- wakefieldite (YVO4): PBEsol average volume per atom 13.1 Å3/atom; vs expt.: volume = 13.28 Å³/atom (diffraction)
- WGe2 in I4/mmm: BEEF-vdW average volume per atom 15.5 Å3/atom